First-principles data

crystal  symmetry  case  measured  theory  remark  result
BaSe3 (barium triselenide)  P-421m  -  band gap 1.6 eV (powder, optical absorption edge)  r2SCAN  -  computed band gap 1.33 eV
NaTlS2  P63/mmc  -  -  r2SCAN  -  net moment 0.00 μB per atom
Sb2O3 (diantimony trioxide)  P21/m  -  Sb2O3 (orthorhombic beta (valentinite), Pccn): bulk modulus 40 GPa (powder, 300 K, synchrotron XRD in diamond anvil cell)  r2SCAN+rVV10  -  bulk modulus 24 GPa
LaCu2O4  I41/a  -  -  PBEsol  the magnetic order is undecided  largest atomic moment 0.32 μB; magnetisation 0.00 T; size of the spin polarisation at Fermi level 0.0 %; lead of parallel spins over the best other order -2 meV per magnetic atom
orthorhombic mercury oxide  -  -  density 11.21 g/cm³ (montroydite, 298 K, X-ray density), cohesive energy 401.32 kJ/mol (enthalpy of atomisation at 298 K)  r2SCAN+rVV10  -  density 11.22 g/cm³; cohesive energy 2.24 eV/atom
HoBS3  P63/m  -  -  r2SCAN+rVV10  4f moments left out  net moment 0.00 μB per atom
GdOs2  P63/mmc  -  -  PBE  -  shear modulus 44.2 GPa; Young's modulus 124 GPa
Tc3Ge  Pm-3m  NSP calculation  -  r2SCAN  -  density 10.70 g/cm³; cohesive energy 5.42 eV/atom; states at Fermi level 1.069 per eV per atom
Fe3NiP4  Pmc21  -  -  r2SCAN  -  density 6.37 g/cm³; energy above competing phases 33 meV/atom; cohesive energy 4.45 eV/atom; states at Fermi level 0.25 per eV per atom
PtAu3  R-3m  -  -  r2SCAN+rVV10  -  volume 16.6 Å³ per atom
CoGeWO6  P42nm  -  -  r2SCAN+U  -  largest atomic moment 2.60 μB; magnetisation 0.00 T; lead of parallel spins over the best other order -3 meV per magnetic atom
HgMoO4 (mercuric molybdate)  C2/c  -  -  r2SCAN  -  energy of formation -1.58 eV per atom